First-principles data

compound & symmetry & system & method & remark & result & expt. \\
\hline
ZrSiC$_2$ & R3m, rhombohedral & - & PET-MAD-S 1.6 (machine-learned potential) & - & frequency of the lowest Γ-point optical mode (negative values denote imaginary frequencies) 155.7 cm-1 & - \\
Ag & Fm-3m & - & PBEsol+SOC & doubtful & electronic density of states near the Fermi level (within about 0.2 eV) 0.277 states/eV per atom & - \\
Os$_3$NiSb$_3$As$_5$ & Pm, monoclinic & - & rev-vdW-DF2 & - & calculated energy gap 0.00 eV & - \\
Hf$_2$VC$_3$ & C2/m, monoclinic & - & PBE & - & volume 11.4 Å³ per atom & - \\
In3NAs2 & Imm2 & - & HSE03 & - & calculated energy gap 0.00 eV & - \\
Lu$_4$PtAuAg$_2$ & R$\bar{3}$m, rhombohedral & - & r²SCAN & - & electronic density of states near the Fermi level (within about 0.2 eV) 0.519 states/eV per atom & - \\
ordered AlP$_{0.5}$As$_{0.5}$ & P3m1, trigonal & - & GFN1-xTB (tight binding) & - & single-crystal elastic constant C44 26.99 GPa; Poisson's ratio (Voigt–Reuss–Hill average) 0.292; empirical-model Hv 4.978 GPa; longitudinal wave velocity of the polycrystalline aggregate 6.027 km s⁻¹; aggregate shear-wave velocity V$_S$ 3.264 km s⁻¹; elastic Debye temperature θ$_D$ 390.3 K & - \\
W2S3Se & P3m1 & +0.5% biaxial strain in the (0001) plane & PET-OMAD-S+D3(BJ) (machine-learned potential) & - & volume 17.2 Å³ per atom & - \\
TaMoS3Se & P3m1 & -0.8% biaxial strain in the (0001) plane & LDA & - & electronic density of states near the Fermi level (within about 0.2 eV) 0.408 states/eV per atom & - \\
InGaO$_3$ & R3c, rhombohedral & +3% uniaxial strain along [0001] & r²SCAN & - & calculated minimum direct band gap 2.353 eV & unstrained InGaO3 (β-Ga2O3 type, C2/m): band gap 3.3 eV (approximate) \\
wurtzite InN & - & - & PET-OMat-S (machine-learned potential) & - & Hill-averaged shear modulus G$_H$ 56.74 GPa; Young's modulus (Voigt–Reuss–Hill average) 146.8 GPa; single-crystal elastic constant C11 199.0 GPa; single-crystal elastic constant C12 83.19 GPa; single-crystal elastic constant C13 76.11 GPa; single-crystal elastic constant C33 200.3 GPa & C12 104 GPa (298 K); InN (P63mc): C11 225 GPa (film, grazing-incidence inelastic x-ray scattering), C13 108 GPa (film, grazing-incidence inelastic x-ray scattering), C33 265 GPa (film, grazing-incidence inelastic x-ray scattering) \\
ordered Sc$_{0.5}$Al$_{0.5}$N & C2/m, monoclinic & -3% uniaxial strain along [001], other dimensions held & PBEsol & - & strain energy E$_s$ 12.71 meV per atom; uniaxial normal stress (compression negative) -14.24 GPa & - \\
YSc2GaN4 & I-4m2 & - & PBE & - & calculated energy gap 0.61 eV & - \\
ZrN & P6$_3$/mmc, hexagonal & -0.5% biaxial strain in the (0001) plane & WC & doubtful & average electron speed at the Fermi level 4.650 10⁵ m/s & - \\
CaMgHf2P4 & P4/mmm & +6.75% shear strain between [110] and [001] & LDA & - & electronic density of states near the Fermi level (within about 0.2 eV) 0.233 states/eV per atom; strain energy E$_s$ 11.77 meV per atom; shear stress σ$_s$ 3.143 GPa & - \\
ordered CsSn$_{0.5}$Ge$_{0.5}$I$_3$ & P4/m, tetragonal & -2% uniaxial strain along [100] & PET-OMAD-S (machine-learned potential) & - & strain energy E$_s$ 0.901 meV per atom; uniaxial normal stress (compression negative) -0.324 GPa & - \\
trigonal NiO4P & No. 152 & - & MACE-MPA-0 (machine-learned potential) & - & bulk modulus K 26 GPa & - \\
ordered Cd$_{0.625}$Hg$_{0.375}$S$_{0.875}$Se$_{0.125}$ & R3m, rhombohedral & - & Stillinger-Weber (force field) & - & frequency of the lowest Γ-point optical mode (negative values denote imaginary frequencies) 26.39 cm-1 & - \\
ordered K$_{0.5}$Li$_{0.5}$TaO$_3$ & R32, rhombohedral & - & PBE & - & electron effective mass 0.49 m_e & - \\
chalcopyrite CuAlS2 & I-42d & - & PBE & - & unit-cell parameter a 5.348 angstrom; unit cell dimension c 10.57 angstrom; ρ$_{calc}$ 3.397 g/cm³; mean nearest-neighbour (NN) spacing 2.296 angstrom; smallest first-neighbour distance of aluminum 2.284 angstrom; maximum first-shell bond length around aluminum 2.284 angstrom & a = 5.323, c = 10.44 Å (chalcopyrite, 298 K), density 3.45 g/cm³ \\
Ge3Sc2Se3Te3 & C2/m & +1.6% uniaxial strain along [001] & PET-OMat-S (machine-learned potential) & - & strain energy E$_s$ 1.279 meV per atom; uniaxial normal stress (compression negative) 0.983 GPa & - \\
beta-NiZn & Pm-3m & - & optB86b-vdW & - & volume 11.8 Å³ per atom & volume 12.30 Å³/atom (diffraction) \\
ordered AlSe$_{0.875}$S$_{0.125}$ & P3m1, trigonal & - & PBE+D3(BJ) & - & ρ$_{calc}$ 3.450 g/cm³; mean nearest-neighbour (NN) spacing 2.434 angstrom; unit-cell parameter a 3.708 angstrom; unit cell dimension c 32.37 angstrom; avg. NN distance at the Al site (4 neighbors) 2.467 angstrom & - \\
Fe$_5$CoNi$_4$ & C2/m, monoclinic & +2.25% shear strain between [010] and [001] & EAM (force field) & - & strain energy E$_s$ 1.918 meV per atom; shear stress σ$_s$ 2.414 GPa & - \\
Ba$_2$NiWO$_6$ & Fm$\bar{3}$m, cubic & - & r²SCAN & - & total magnetic moment per atom 0.20 μ_B/atom & - \\
MgMnBr4 & - & sheet & HSE03 & - & total magnetic moment per atom 0.83 μ_B/atom & - \\
Fe4Co3Pt & Im-3m & - & LDA & - & volume 11.4 Å³ per atom & - \\
ordered Ti$_{0.5}$Hf$_{0.5}$ & Pmm2, orthorhombic & -1% uniaxial strain along [100] & PBEsol & - & unit-cell parameter a 2.956 angstrom; cell length b 4.721 angstrom; unit cell dimension c 8.172 angstrom; ρ$_{calc}$ 9.889 g/cm³; mean nearest-neighbour (NN) spacing 2.785 angstrom; smallest first-neighbour distance of hafnium 2.745 angstrom & - \\
NbMoGe$_2$Si$_2$ & Pm, monoclinic & +1.5% biaxial strain in the (001) plane, other dimensions held & r²SCAN & - & electronic density of states near the Fermi level (within about 0.4 eV) 0.326 states/eV per atom; strain energy E$_s$ 8.015 meV per atom; average in-plane stress (tensile positive) 5.482 GPa & - \\
Ta$_4$OsFe$_2$Ir & R$\bar{3}$m, rhombohedral & -2.4% uniaxial strain along [0001] & PBEsol & - & electronic density of states near the Fermi level (within about 0.2 eV) 0.823 states/eV per atom; spin polarization near the Fermi level 27.85 %; largest local magnetic moment (spin contribution) 1.689 μB; strain energy E$_s$ 6.900 meV per atom; uniaxial normal stress (compression negative) -6.310 GPa & - \\
La$_2$ScFeO$_6$ & P4/mmm, tetragonal & - & PBEsol & - & volume 12.0 Å³ per atom & - \\
PbHgTe$_2$ & P3m1, trigonal & - & PBE & - & calculated minimum direct band gap 0.490 eV & - \\